DFT results

Nb2Mn3Ge [R-3m] was studied in LDA (remark: doubtful: it includes the strain energy of another functional's geometry), where its ΔEf equals -0.27 eV per atom.

Within PBEsol+D3(BJ), monoclinic copper germanium sulfide (remark: doubtful: it includes the strain energy of another functional's geometry) is found to have a ΔEf of -0.38 eV per atom. Experiment gives it a formation enthalpy of -213.7 kJ/mol (298 K, EMF).

Within LDA, NiCuSn6 [R-3] (remark: doubtful: it includes the strain energy of another functional's geometry) is found to have a ΔEf of 0.04 eV per atom.

Within PBEsol, calcium chloride (CaCl2) [P42/mnm] is found to have a ΔEf of -2.47 eV per atom. In the lab, CaCl2 (Pnnm) shows a formation enthalpy of -795.7 kJ/mol, or -2.749 eV/atom (298 K, experimental value from the JANAF tables).

Within HSE06, Ti4CoAl3 [Cm] (remark: doubtful: it includes the strain energy of another functional's geometry) is found to have a ΔEf of -0.19 eV per atom.

MgSc2In [Pmmm] was studied in r²SCAN, where its ΔEf equals -0.33 eV per atom.

Hf3Zr3GaBi2 [P-62m] was studied in HSE06 (remark: doubtful: it includes the strain energy of another functional's geometry), where its ΔEf equals -0.51 eV per atom.

Within PET-OMat-S (machine-learned potential), SnPbSi4CGe5 [R3] is found to have a ΔEf of 0.30 eV per atom.

Within r²SCAN-L, a two-dimensional crystal of ZrP2O6F2 [P-3m1] (1-layer-thick film) (remark: doubtful: it includes the strain energy of another functional's geometry) is found to have a ΔEf of -2.77 eV per atom.

MgHf4Zn [P4/mmm] was studied in vdW-DF-cx (remark: doubtful: it includes the strain energy of another functional's geometry), where its ΔEf equals -0.06 eV per atom.

Within HSE06, Ga3Al2P4Sb [Cm] is found to have a ΔEf of -0.50 eV per atom.

Within r²SCAN, Pd4CuIn [C2/m] is found to have a ΔEf of -0.33 eV per atom.

NaLiH2Se2 [Pnn2] was studied in HSE06, where its ΔEf equals -0.67 eV per atom.

IrPt2PdSi4 [Pm] was studied in revTPSS (remark: doubtful: it includes the strain energy of another functional's geometry), where its ΔEf equals -0.71 eV per atom.

Within SevenNet-0 (machine-learned potential), CoPt5Ni4 [P4/mmm] is found to have a ΔEf of -0.09 eV per atom.

Lu2Sc2CS3 [Cmmm] was studied in PET-OMAD-S (machine-learned potential), where its ΔEf equals -1.63 eV per atom.

barium oxide (BaO) [P42/mnm] was studied in PBEsol, where its ΔEf equals -2.57 eV per atom. Experiment gives BaO (cubic, Fm-3m) a formation enthalpy of -548.1 kJ/mol, or -2.84 eV/atom (298 K).

Within rev-vdW-DF2, LaRhGa4Ge2 [P4/mmm] (remark: doubtful: it includes the strain energy of another functional's geometry) is found to have a ΔEf of -0.46 eV per atom.

La2Ni2Au [Cmmm] was studied in PET-OMat-S (machine-learned potential), where its ΔEf equals -0.55 eV per atom.

Fe3Co2Ni3 [P4mm] was studied in HSE06 (remark: doubtful: it includes the strain energy of another functional's geometry), where its ΔEf equals -0.04 eV per atom.

MgCdSeTe [R3m] was studied in LDA (remark: doubtful: it includes the strain energy of another functional's geometry), where its ΔEf equals -0.73 eV per atom.

Within PBEsol, AgIn8 [I4/mmm] is found to have a ΔEf of 0.02 eV per atom.

CoIrRu16 [C2/m] was studied in PET-OMat-S (machine-learned potential), where its ΔEf equals 0.10 eV per atom.

RhPt4 [R-3m] was studied in LDA (remark: doubtful: it includes the strain energy of another functional's geometry), where its ΔEf equals 0.02 eV per atom.

HfZrPt16 [C2/m] was studied in optPBE-vdW (remark: doubtful: it includes the strain energy of another functional's geometry), where its ΔEf equals -0.49 eV per atom.

Within LDA, CoTeI [C2/m] is found to have a ΔEf of -0.26 eV per atom.

Within r²SCAN, SrMgRh4 [F-43m] is found to have a ΔEf of -0.21 eV per atom.

Within r²SCAN+rVV10, Zr2Ti2TeSe4S3 [Pm] (remark: doubtful: it includes the strain energy of another functional's geometry) is found to have a ΔEf of -1.46 eV per atom.

Within PET-OMat-S (machine-learned potential), Hf5ZrP2As2 [Amm2] (remark: doubtful: it relaxed to a cell whose proportions differ from the given one's by over 8%) is found to have a ΔEf of -0.84 eV per atom.

NbMoSi [P-62m] was studied in LDA (remark: doubtful: it includes the strain energy of another functional's geometry), where its ΔEf equals -0.57 eV per atom.

Ga2ScAl3N4P2 [Cm] was studied in PET-OMAD-S (machine-learned potential), where its ΔEf equals -0.73 eV per atom.

Within r²SCAN+SOC, Rh2In2Sn [P4/mbm] (remark: doubtful: it includes the strain energy of another functional's geometry) is found to have a ΔEf of -0.35 eV per atom.